With PET-OMat-S+D3(BJ) (machine-learned potential), we obtain for arsenic selenide (C2/m, #12) (remark: without LO-TO splitting) a highest zone-center phonon frequency of 246 cm-1.
With PBEsol, we obtain for AgAlS2 (P3m1) (-1% uniaxial strain along [1-100]) a lattice constant a of 3.472 Å, a lattice constant c of 6.767 Å, a density of 4.646 g/cm³, a mean distance to the nearest neighbour of 2.387 Å, a shortest distance from Ag to its first shell of neighbours of 2.389 Å and a longest distance from Ag to its first shell of neighbours of 2.662 Å. In the lab, unstrained AgAlS2 (chalcopyrite, I-42d) shows a density of 3.94 g/cm³. In the lab, unstrained AgAlS2 (P3m1) shows a = 3.5, c = 6.84 Å (diffraction).
Calculations on Bi2Sb2S3Te3 (Cm, #8) with PBEsol yield a volume of 28.8 Å³/atom.
With LDA, we obtain for ZnPbS2 (P-6m2, #187) a mean electron effective mass of 0.23 m_e.
Calculations on a sheet of InCl3 with PET-OMAD-S (machine-learned potential) (remark: without LO-TO splitting) yield a highest zone-center phonon frequency of 287 cm-1.
With r2SCAN, we obtain for SnTi2Ba3O9 (Pmm2, #25) (remark: doubtful: it includes the strain energy of another functional's geometry) a formation energy of -3.13 eV/atom.
With mBJ, we obtain for Ga2Al2SiO8 (Cm) (-0.75% biaxial strain in the (001) plane) a calculated band gap of 5.59 eV.
Calculations on GaIn3P4 (Amm2, #38) (-0.75% biaxial strain in the (001) plane) with PBEsol yield a longest distance from Ga to its first shell of neighbours of 2.426 Å and a strain normal to the (001) plane of 0.795 %.
With PBE, we obtain for HfFe2O4 (Fd-3m, #227) a volume of 12.1 Å³/atom.
Calculations on MoW3Se3Te5 (Pm, #6) with r2SCAN+D3(BJ) yield a volume of 24.2 Å³/atom.
Calculations on Ga2CoTa3C (Fd-3m, #227) with PBE yield a lattice constant a of 11.59 Å.
Calculations on rock salt sodium bromide (Fm-3m, #225) (-0.75% biaxial strain in the (111) plane) with PBE yield a lowest optical phonon at the zone centre (negative if imaginary) of 127.3 cm⁻¹, a mean electronic relative permittivity of 2.844, a long-wavelength refractive index (mean over directions) of 1.687 and a birefringence (extraordinary less ordinary index) of 0.000. As measured, unstrained NaBr (NaCl type, Fm-3m) has a refractive index of 1.641 (at 589 nm, 291 K). As measured, unstrained NaBr (rocksalt, Fm-3m) has an electronic permittivity of 2.6 (long-wavelength electronic).
Calculations on NiMo (R-3m, #166) with LDA yield a calculated band gap of 0.00 eV.
Calculations on Ag3V (Pm-3m, #221) with MACE-MPA-0 (machine-learned potential) (remark: without LO-TO splitting) yield a highest zone-center phonon frequency of 142 cm-1.
With SevenNet-0 (machine-learned potential), we obtain for NiCuSrAs2 (I-4m2, #119) (-3% uniaxial strain along [100]) a volume of 18.9 Å³/atom.
Calculations on Sn2Si3Ge5 (I-4m2, #119) with PBEsol yield a volume of 23.9 Å³/atom.